Calculated properties

A sheet of PbSe (on the lattice of SnSe) was studied in HSE03, where its calculated smallest direct gap equals 1.377 eV.
zinc-blende SnC (F-43m) (at 12 GPa) was studied in HSE06, where its calculated smallest direct gap equals 1.977 eV.
monoclinic BIn₄P₅ (Cm, #8) ((001) biaxial strain, ε = +1%) was studied in r2SCAN, where its calculated smallest direct gap equals 0.860 eV.
tetragonal HgNa₂O₂ (I4/mmm, #139) (sheared by +1.2% between the [100] and [001] axes) was studied in HSE06@PBE, where its calculated smallest direct gap equals 3.278 eV.
In the lab, unstrained SbO2 (Pna21) shows a band gap of 3.26 eV (powder, UV-vis absorption at room temperature). Within PBEsol+D3(BJ), beta-antimony tetroxide (-0.8% uniaxial deformation along [001]) is found to have a calculated smallest direct gap of 1.994 eV.
Within PBEsol, tetragonal Ba₂O₆PbZr (P4/mmm, #123) is found to have a calculated smallest direct gap of 0.882 eV.
Within PBE0@PBE, an atomically thin sheet of ordered WS₁.₅Se₀.₅ (ε_biax = +2% in plane) is found to have a calculated smallest direct gap of 2.650 eV.
Experimentally, MgTiO3 (geikielite, R-3) has a band gap of 3.7 eV. Within revTPSS, monoclinic magnesium titanate (C2/m, #12) is found to have a calculated smallest direct gap of 3.017 eV.